Simulation summary

When the monoclinic ordered Hf$_{0.5}$Ti$_{0.5}$O$_{2}$(001) surface (C2/m) (21.7 Å film) is calculated with MACE-MPA-0 (machine-learned potential), the surface energy is 0.9 J/m².
We ran PBE on NbMoB4 (Immm) (remark: doubtful: it includes the strain energy of another functional's geometry) and found that its energy of mixing from NbB2 and MoB2 in the P6/mmm structure is -3.644 meV/atom.
We ran PBE on the (110) surface of Hf2TiN3 (I4/mmm) (4.5 Å film) and found that its mean distance to the nearest neighbour is 2.162 Å, its distance between the film's outermost nuclei is 2.467 Å and its shortest distance between two atoms is 2.160 Å.
When Hf2TaNbN4 (Pmm2) is calculated with PBEsol, the volume is 11 Å³ per atom.
We ran r2SCAN on the (101) surface of theta-Al2Cu (I4/mcm) (5.6 Å film) and found that its work function is 4.5 eV.
We ran PBEsol on a neutral Sb-on-I antisite in Ba2SbI (P3m1) (36-atom cell) (remark: doubtful) and found that its largest spin moment on one atom is 0.383 μB.
We ran r2SCAN on Ag substituting for Fe in MoSi2-type FeAl2 (I4/mmm) (20% Ag) and found that its net spin moment of the cell is 3 μB and its largest spin moment on one atom is 1.041 μB.
When nitrogen replacing carbon (NC) in trigonal niobium subcarbide (Nb$_{2}$C) (P$\bar{3}$m1) (under -1% of biaxial strain in the (0001) plane, 25% N) is calculated with r2SCAN, the density of states within about 0.4 eV of the Fermi level is 0.377 states/eV per atom.
When the (11$\bar{2}$0) surface of rhombohedral dimolybdenum nitride (Mo$_{2}$N) (R$\bar{3}$m) (7.2 Å film) is calculated with RPBE, the density of states within about 0.2 eV of the Fermi level is 0.858 states/eV per atom.
When monoclinic ordered Sn$_{0.75}$Si$_{0.25}$O$_{2}$ (P2) is calculated with SevenNet-0+D3(BJ) (machine-learned potential), the transverse speed of sound in a polycrystal is 3.659 km/s and the elastic Debye temperature is 548.2 K.
When orthorhombic caesium monofluorophosphate (Cs$_{2}$PO$_{3}$F) (Pnma) is calculated with r2SCAN, the volume is 21 Å³ per atom. In the lab, Cs2PO3F (Pnma) shows a volume of 20.90 Å³/atom (240 K, diffraction).
When a neutral Zr-on-Sn antisite in A15 Zr3Sn (Pm-3n) (32-atom cell, Zr-rich) is calculated with PBEsol, the defect formation energy is -0.3 eV.